Calculated properties

- BiTaO4 (bismuth tantalate) in Pnna, No. 52, ion: Cu, by: interstitial, directions: 1: a search for hops corrected in HSE06 (with a learned potential, which alone relaxed some or all structures) (remark: here with no correction for the supercell's size) migration barrier for interstitial Cu along the easiest path, by HSE06 0.64 eV
- BaMg6Si2 in P4/mmm, No. 123, (113)-oriented surface: r2SCAN work function 3.37 eV
- AgAl3As2Te2 in P-4m2, No. 115, (001)-oriented surface: RPBE adsorption energy of H by RPBE 1.29 eV
- Mg7HgZn4O12 in P3m1, No. 156, (11-20)-oriented surface: r2SCAN surface energy 1.76 J/m2
- K2ZnO2 in Ibam, No. 72: r²SCAN+rVV10 energy of formation -1.53 eV/atom
- ZnPdP2O7 in Imma: r2SCAN bulk modulus 105 GPa
- Nd2BiN in P4/nmm, No. 129: r²SCAN+rVV10 (remark: 4f moments left out) net moment 0.00 μB/atom
- In3GaP4 in P-43m, Zn on Ga's site: a hydrogen-like model (on r²SCAN's band mass) (remark: a hydrogen-like estimate) defect's acceptor level, above the valence-band top 0.05 eV, defect's deepest level, from the nearer band edge 0.05 eV
- pyrophanite (MnTiO3) in R-3: r²SCAN0 energy of formation -2.98 eV/atom; vs experimental value: formation enthalpy -1359 kJ/mol, or -2.817 eV/atom (298 K, Kubaschewski's thermochemical tables)
- ilmenite sodium niobate, (10-14)-oriented surface: r2SCAN surface energy 0.60 J/m2
- cubic boron arsenide, (110)-oriented surface: r2SCAN ionization energy 5.28 eV
- HfMoN2 in P63/mmc, neutral N vacancy, N-rich: r2SCAN defect formation energy 2.90 eV
- CdSnSbP in Cc, Ge on Sb's site: a hydrogen-like model (on r²SCAN+rVV10's band mass) (remark: a hydrogen-like estimate) defect's acceptor level, above the valence-band top 0.02 eV, defect's deepest level, from the nearer band edge 0.02 eV
- TiS5 in Cmcm, No. 63, (041)-oriented surface: r²SCAN+D4 surface energy 0.23 J/m2
- Ag2MgSiTe4 in I-4, No. 82: r2SCAN electronic permittivity by r2SCAN 7.94
- CsMg2P3O10 in Pbcn, No. 60: r2SCAN net moment 0.00 μB/atom
- NiS2O6F2 in R-3, No. 148: r²SCAN+U+rVV10 bulk modulus 22 GPa
- Ni3RuSi4 in Pm, (011) surface: RPBE adsorption energy of H by RPBE -0.487 eV, adsorption energy of CO by RPBE -1.36 eV, adsorption energy of H less that of CO by RPBE 0.87 eV
- rooseveltite (bismuth arsenate): r2SCAN energy of formation -1.43 eV/atom; vs experimental value: BiAsO4 (phase not stated): formation enthalpy -795.21 kJ/mol (298.15 K)
- CdGaSbTe in R3m, (01-18) surface: band alignment in G0W0 (on r²SCAN's bands) ionisation energy by G0W0 at the most stable face 5.55 eV, electron affinity by G0W0 4.84 eV
- SrLaO2(O2) in Cm, (11-1) surface: r²SCAN+rVV10 surface energy 0.72 J/m2
- B2 LiPd, (210)-oriented surface: r2SCAN work function 3.69 eV
- Cr5Si in P-3m1, No. 164, (11-20)-oriented surface, spin polarization neglected: PBEsol surface energy 3.11 J/m2
- NiCd in P4/mmm, No. 123: r2SCAN net moment 0.00 μB/atom
- NaZr5Te10 in P-1, No. 2: r²SCAN+rVV10 net moment 0.00 μB/atom
- La2MgNi9 in R3m, No. 160: r2SCAN volume 14.3 Å³/atom
- Cu3BS4 in I-42m, No. 121: r2SCAN bulk modulus 103 GPa
- Pd3Te8 in R-3: r2SCAN net moment 0.00 μB/atom
- D022 titanium trialuminide, Au in dilute solid solution: r2SCAN heat of solution of Au -0.12 eV, heat of solution of Au at saturation 0.71 eV, change of volume by one atom of Au 1.8 Å³, binding energy of Au with a vacancy 0.41 eV
- ScPd15Cu4 in P4/mmm, No. 123: r2SCAN bulk modulus 174 GPa
- Y2InSn3 in Amm2: r²SCAN+rVV10 energy of formation -0.66 eV/atom
- ordered In0.5Al0.5N in Pmc21, No. 26, Be interstitial: the study of a defect (r²SCAN, against HSE06's band edges) defect's formation energy in mid-gap, under the growth that favours it 1.27 eV, interstitial's formation energy in mid-gap, from its element -0.62 eV